Computed values

formula & space group & case & observed & method & remark & result \\
\hline
c-Hf3N4 & - & - & - & RPBE & - & harmonic average of the effective mass of holes over crystal directions 0.506 m_e \\
SnGe3Se4 & Pm & - & - & LDA & - & harmonic average of the effective mass of holes over crystal directions 0.358 m_e \\
ScCu2InO4 & C2/m & under biaxial strain of -2% in the (001) plane & - & PBE & doubtful & harmonic average of the effective mass of holes over crystal directions 3.246 m_e \\
TaVMoO8 & Cm & uniaxially strained by +2% along [001] & - & r²SCAN & - & harmonic average of the effective mass of holes over crystal directions 2.453 m_e; energy relative to the unstrained structure 1.805 meV per atom; uniaxial stress (tension positive) 2.031 GPa \\
ordered Al0.25Ga0.75N & P3m1 & uniaxially strained by -1.5% along [11-20] & - & r²SCAN & - & harmonic average of the effective mass of holes over crystal directions 0.554 m_e; energy relative to the unstrained structure 2.461 meV per atom; uniaxial stress (tension positive) -4.816 GPa \\
ordered ScIn0.5Ga0.5O3 & P-6m2 & - & - & PBEsol & - & harmonic average of the effective mass of holes over crystal directions 1.176 m_e; Hill-averaged shear modulus G_H 64.85 GPa; VRH-averaged elastic modulus E 173.5 GPa; elastic stiffness constant C11 271.7 GPa; elastic stiffness constant C12 168.2 GPa \\
ordered Sn0.25Ge0.25Si0.5O2 & P3 & external pressure of 2 GPa & - & PBEsol+D3(BJ) & doubtful & harmonic average of the effective mass of holes over crystal directions 2.299 m_e \\
goethite (HFeO2) & Pnma & - & ordered moment 3.64 μB (for Fe, at 65 K, by neutron diffraction, on a powder) & PBE & - & harmonic average of the effective mass of holes over crystal directions 1.441 m_e; largest on-site spin moment 3.665 μ_B \\
NaBaZrBiO6 & F-43m & +1% biaxial strain in the (001) plane & - & PBEsol & doubtful & harmonic average of the effective mass of holes over crystal directions 1.460 m_e \\
Ge2CO2 & I-4m2 & - & - & r2SCAN+D3(BJ) & doubtful & harmonic average of the effective mass of holes over crystal directions 0.666 m_e \\
Hf2SnGeO8 & C2/m & - & - & LDA & doubtful & harmonic average of the effective mass of holes over crystal directions 1.799 m_e \\
Ga2AlPAs2 & P3m1 & under biaxial strain of -0.75% in the (11-20) plane & - & PBEsol & - & harmonic average of the effective mass of holes over crystal directions 0.153 m_e; energy relative to the unstrained structure 1.239 meV per atom; half-trace of the in-plane stress tensor (compression negative) -1.218 GPa \\